DFT results

According to LDA, PbGe3SSe3 [Pm] has a theoretical min. direct gap of 0.746 eV.
At the LDA level, LiCS2 [P21/c] (remark: doubtful: the gap is so narrow that the bands may be crossed or inverted) shows a theoretical min. direct gap of 0.195 eV.
According to HSE06, Sc2AlN3 [P-3m1] has a theoretical min. direct gap of 3.059 eV.
At the RPBE level, SnZrSr₂O₆ [Fm-3m, no. 225] (lattice parameters set to Sr₂TiSnO₆ values) shows a theoretical min. direct gap of 5.059 eV.
At the PBE0@PBE level, AlPO₄ [I-4, no. 82] shows a theoretical min. direct gap of 8.334 eV.
According to HSE06, a sheet of SnSSe has a theoretical min. direct gap of 2.092 eV.
According to HSE06@PBE, GaIn₂LuO₆ [R3, no. 146] has a theoretical min. direct gap of 3.659 eV.
At the HSE06 level, CuLaS₂ [P2₁/c, no. 14] (uniaxially strained by -1% along [010]) shows a theoretical min. direct gap of 2.251 eV.
According to HSE06, AlGaIn₂O₆ [P-6m2, no. 187] (biaxially strained by +1% in the (0001) plane) has a theoretical min. direct gap of 3.452 eV.
At the HSE06@PBE level, MoW₂O₉ [P-3m1, no. 164] (+1.5% equibiaxial strain in (0001), other strain components zero) shows a theoretical min. direct gap of 2.108 eV.
In experiments on unstrained SrTe (Fm-3m), the smallest direct gap is 3.6 eV (optical spectroscopy). According to GW (G₀W₀@PBE), rock-salt SrTe [Fm-3m] (-1.5% biaxial strain in the (001) plane) has a theoretical min. direct gap of 3.551 eV.
At the HSE06 level, a sheet of InOCl shows a theoretical min. direct gap of 4.223 eV.